Simulation summary

ZnCd2Se3 (space group P3m1, trigonal) was studied in LDA, where its calculated largest energy gap near the Fermi level equals 0.350 eV and its calculated electronic gap between occupied and empty levels equals 0.350 eV. Experiment gives ZnCd2Se3 (alloy, P63mc) a band gap of 1.99 eV (295 K, photoluminescence).

The (110) surface of RhCu4Al5 (space group P4/m) (18.6 Å film) was studied in HISS, where its work function equals 4.21 eV.

The (11-20) surface of KZn4P3 (space group R-3m) (10.0 Å film) was studied in r2SCAN+rVV10, where its electron affinity equals 3.40 eV.

AlFe2MnNb2 (space group Cmcm, orthorhombic) was studied in r²SCAN, where its formation energy from the elements equals -0.19 eV/atom.

Within HSE06, a (10-10)-oriented In3AuSr3Ge2 surface (space group P-62m, hexagonal) (thickness t = 6.5 Å) is found to have a work function of 3.19 eV.

Gold at the tungsten position (Au_W) in WGe2 (tungsten digermanide) (space group I4/mmm, tetragonal) (1 of 9 replaced) was studied in optB88-vdW, where its substitutional energy equals 1.46 eV.

Hg3Cd5S8 (space group P3m1, trigonal) was studied in vdW-DF2, where its calculated electronic gap between occupied and empty levels equals 0.000 eV.

Within optB88-vdW, As substituting for Ge in Ni5SnGe (space group P4/mmm) (1 in 4) (remark: doubtful: the average over energy may be far from the value at the Fermi level itself, and can even change the other way) is found to have an electronic density of states near the Fermi level (within about 0.4 eV) of 0.425 states/eV per atom.